Computed values

At the r²SCAN+rVV10 level, AlBr3 in Imm2 shows a highest Γ-point phonon frequency without LO–TO splitting of 474 cm-1, a frequency of the most intense Raman mode in the 120–400 cm⁻¹ range of 203 cm-1, a scattering efficiency S of the strongest band at Raman shifts from 120 to 400 cm⁻¹ of 248.8 10⁻⁹ per cm and steradian, a total Raman efficiency S$_{tot}$ in the 120–400 cm⁻¹ window without LO lines of 250.8 10⁻⁹ per cm and steradian and a fraction of the full spectrum's integrated Raman intensity due to the strongest line from 120 to 400 cm⁻¹ of 50 %.
At the r²SCAN+D4 level, CdCl$_2$ (cadmium chloride) in R$\bar{3}$m shows a highest Γ-point phonon frequency without LO–TO splitting of 230 cm-1, a position of the strongest Raman peak of 230 cm-1, a dS/dΩ of the strongest Raman line with ω > 50 cm⁻¹ of 256.0 10⁻⁹ per cm and steradian, a Raman efficiency summed over all non-longitudinal modes above 50 cm⁻¹ of 379.3 10⁻⁹ per cm and steradian and an area fraction of the most intense Raman band among all bands above 50 cm⁻¹ (excluding longitudinal modes) of 67 %.
At the r2SCAN level, SrTl$_2$Ga$_2$ in I4/mmm shows a highest Γ-point phonon frequency without LO–TO splitting of 223 cm-1, a min. optical phonon freq. of 45 cm-1 and an in-phase vibration frequency of Sr and its periodic replicas of 68 cm-1.
At the r2SCAN level, Li2RhGe in F-43m shows a highest Γ-point phonon frequency without LO–TO splitting of 442 cm-1, a min. optical phonon freq. of 178 cm-1 and a root mean square phonon frequency ω$_{rms}$ of 293 cm-1.
At the r²SCAN+rVV10 level, Ge$_2$(BO$_3$)I in P321 shows a highest Γ-point phonon frequency without LO–TO splitting of 1213 cm-1, a frequency of the most intense Raman mode in the 120–400 cm⁻¹ range of 140 cm-1, a scattering efficiency S of the strongest band at Raman shifts from 120 to 400 cm⁻¹ of 2230.2 10⁻⁹ per cm and steradian, a total Raman efficiency S$_{tot}$ in the 120–400 cm⁻¹ window without LO lines of 2989.2 10⁻⁹ per cm and steradian and a fraction of the full spectrum's integrated Raman intensity due to the strongest line from 120 to 400 cm⁻¹ of 71 %.
At the r2SCAN level, Li$_2$TaP$_2$ in P$\bar{3}$m1 shows a highest Γ-point phonon frequency without LO–TO splitting of 463 cm-1, a min. optical phonon freq. of 186 cm-1 and a root mean square phonon frequency ω$_{rms}$ of 315 cm-1.
According to r2SCAN, Li$_6$PdSi$_2$ in P3m1 has a highest Γ-point phonon frequency without LO–TO splitting of 461 cm-1, a min. optical phonon freq. of 98 cm-1 and a root mean square phonon frequency ω$_{rms}$ of 308 cm-1.
According to r2SCAN, Na$_3$CoC$_3$O$_3$ in P$\bar{6}$2m has a highest Γ-point phonon frequency without LO–TO splitting of 1745 cm-1, a position of the strongest IR band of 1616 cm-1, a strength of the most intense infrared absorption line normalised to the summed strength of all lines of 85 %, an IR intensity of the strongest mode of 7324 km/mol per formula unit and a total IR intensity per unit volume of 56.41 km/mol per Å³.
At the r2SCAN level, Rb2LiYBr6 in I4/m shows a highest Γ-point phonon frequency without LO–TO splitting of 226 cm-1, a frequency of the most intense Raman mode in the 120–400 cm⁻¹ range of 175 cm-1, a scattering efficiency S of the strongest band at Raman shifts from 120 to 400 cm⁻¹ of 60.1 10⁻⁹ per cm and steradian, a total Raman efficiency S$_{tot}$ in the 120–400 cm⁻¹ window without LO lines of 65.6 10⁻⁹ per cm and steradian and a fraction of the full spectrum's integrated Raman intensity due to the strongest line from 120 to 400 cm⁻¹ of 27 %.
At the r2SCAN level, LaOCl (lanthanum oxychloride) in R$\bar{3}$m shows a highest Γ-point phonon frequency without LO–TO splitting of 480 cm-1, a scattering efficiency S of the strongest band at Raman shifts from 120 to 400 cm⁻¹ of 163.9 10⁻⁹ per cm and steradian, a total Raman efficiency S$_{tot}$ in the 120–400 cm⁻¹ window without LO lines of 425.2 10⁻⁹ per cm and steradian and a fraction of the full spectrum's integrated Raman intensity due to the strongest line from 120 to 400 cm⁻¹ of 32 %.
At the r²SCAN+rVV10 level, Sr(IO$_3$)$_2$ (strontium iodate) in P$\bar{3}$ shows a highest Γ-point phonon frequency without LO–TO splitting of 796 cm-1, a frequency of the most intense Raman mode in the 700–1400 cm⁻¹ range of 774 cm-1, a scattering efficiency S of the strongest band at Raman shifts from 700 to 1400 cm⁻¹ of 1127.9 10⁻⁹ per cm and steradian, a total Raman efficiency S$_{tot}$ in the 700–1400 cm⁻¹ window without LO lines of 1352.3 10⁻⁹ per cm and steradian and a fraction of the full spectrum's integrated Raman intensity due to the strongest line from 700 to 1400 cm⁻¹ of 51 %.
According to r2SCAN, Li8SrPt in Fm-3m has a highest Γ-point phonon frequency without LO–TO splitting of 477 cm-1 and a min. optical phonon freq. of -60 cm-1.
At the r²SCAN+rVV10 level, AlOBr (aluminum oxybromide) in Iba2 shows a highest Γ-point phonon frequency without LO–TO splitting of 758 cm-1, a frequency of the most intense Raman mode in the 120–400 cm⁻¹ range of 168 cm-1, a scattering efficiency S of the strongest band at Raman shifts from 120 to 400 cm⁻¹ of 146.0 10⁻⁹ per cm and steradian, a total Raman efficiency S$_{tot}$ in the 120–400 cm⁻¹ window without LO lines of 171.5 10⁻⁹ per cm and steradian and a fraction of the full spectrum's integrated Raman intensity due to the strongest line from 120 to 400 cm⁻¹ of 55 %.
According to r²SCAN+rVV10, Ca$_6$BiAsN$_2$ in P4/mmm has a highest Γ-point phonon frequency without LO–TO splitting of 494 cm-1.
According to r²SCAN+rVV10, BiCl$_3$ (bismuth chloride) in Pnma has a highest Γ-point phonon frequency without LO–TO splitting of 305 cm-1, a frequency of the most intense Raman mode in the 120–400 cm⁻¹ range of 238 cm-1, a scattering efficiency S of the strongest band at Raman shifts from 120 to 400 cm⁻¹ of 1917.1 10⁻⁹ per cm and steradian, a total Raman efficiency S$_{tot}$ in the 120–400 cm⁻¹ window without LO lines of 4046.9 10⁻⁹ per cm and steradian and a fraction of the full spectrum's integrated Raman intensity due to the strongest line from 120 to 400 cm⁻¹ of 40 %.
Experiment gives MgS (Fm-3m) a highest zone-centre phonon of 240 cm⁻¹ (infrared spectroscopy). According to r2SCAN, MgS in F-43m has a highest Γ-point phonon frequency without LO–TO splitting of 336 cm-1, a frequency of the most intense Raman mode in the 120–400 cm⁻¹ range of 336 cm-1, a scattering efficiency S of the strongest band at Raman shifts from 120 to 400 cm⁻¹ of 21.0 10⁻⁹ per cm and steradian, a total Raman efficiency S$_{tot}$ in the 120–400 cm⁻¹ window without LO lines of 21.0 10⁻⁹ per cm and steradian and a fraction of the full spectrum's integrated Raman intensity due to the strongest line from 120 to 400 cm⁻¹ of 100 %.